Computed values

compound	space group	system	functional	remark	result	measured
In2ZrCl6	R-3	-	r²SCAN+rVV10	-	formation energy -1.68 eV/atom	-
HgCd₄S₃Se₂	#44	-	HSE06	-	calculated smallest direct gap 1.438 eV	-
Rh₂TiGe	#225	-	PBEsol+SOC	-	volume 14.0 Å³/atom	-
EuAgAl₃	#107	-	PET-OMat-S (machine-learned potential)	-	shear modulus (Hill average) 33.01 GPa; Young's modulus (Hill average) 84.14 GPa; elastic constant C11 95.07 GPa; elastic constant C12 35.49 GPa; elastic constant C13 51.19 GPa; elastic constant C33 96.21 GPa	-
Sn₃O₄	#55	-	HSE06	-	calculated smallest direct gap 1.718 eV	-
PbSnMgSe₃	#44	-	SevenNet-0 (machine-learned potential)	-	volume 26.3 Å³/atom	-
Cd₄SnSe₅	#166	-	PET-OMat-S (machine-learned potential)	-	volume 24.6 Å³/atom	-
NbMnSb	P4/nmm	-	r2SCAN	-	volume 17.4 Å³/atom	-
SiCP₂	#4	-	r2SCAN	doubtful	energy relative to the Pmn21 order 76.08 meV/atom	-
Cs₂PdH₆	#225	keeping the Rb₂PdH₆ lattice	SOGGA	-	calculated band gap 3.06 eV	-
filled skutterudite CaFe₄Sb₁₂	-	antiferromagnetic order between adjacent (110) planes	SCAN	-	density of states within about 0.4 eV of the Fermi level 0.425 states/eV per atom; largest spin moment on one atom 1.035 μB	-
Sc₂NbVO₈	#119	-	HSE06	-	volume 12.3 Å³/atom	-
Mn3Pt	P-4m2	+1.6% uniaxial strain along [100]	mBEEF	-	density of states within about 0.4 eV of the Fermi level 0.606 states/eV per atom; largest spin moment on one atom 3.603 μB	unstrained Mn3Pt (Pm-3m): ordered moment = 3 μB (for Mn, 77 K, neutron powder diffraction)
Cu7Cd	Fm-3m	-	WC	-	density of states within about 0.2 eV of the Fermi level 0.316 states/eV per atom	-
Sr₂LuIn₃O₈	#166	-	PBEsol	-	hole mass (harmonic mean over directions) 2.005 m_e; shear modulus (Hill average) 31.08 GPa; Young's modulus (Hill average) 86.02 GPa; elastic constant C11 178.5 GPa; elastic constant C12 103.6 GPa	-
Cs2NbCl4I2	I4/mmm	-	HISS+SOC	doubtful: the average over energy may be far from the value at the Fermi level itself, and can even change the other way	density of states within about 0.2 eV of the Fermi level 0.560 states/eV per atom	-
C14H12N2O4	P-1	-	HSEsol	-	calculated smallest direct gap 4.003 eV	-
C₆H₈I₄Hg₂N₂	#2	under an applied pressure of 2 GPa	r²SCAN+D4	-	volume 15.7 Å³/atom	-
MnFe₂Ni	#123	(001) in-plane biaxial strain of +1.6%	HSE12s	-	magnetic moment 2.63 μB/atom	-
Zn₃Al₃Si₂TaO₁₄	#150	-	PBEsol	-	volume 10.6 Å³/atom	-
RuCu₂	#164	keeping the NiCu₂ lattice	mBEEF	-	density of states within about 0.2 eV of the Fermi level 0.683 states/eV per atom; mean Fermi velocity 5.056 10⁵ m/s	-
LaCuSe₃	#167	-	r2SCAN	-	volume 22.5 Å³/atom	-
Mn4Cu3Al	Immm	at 12 GPa	r2SCAN	-	longest distance from Mn to its first shell of neighbours 2.808 Å; change in volume -5.100 %	-
NbRhPtPd	#99	-	r2SCAN	-	volume 15.4 Å³/atom	-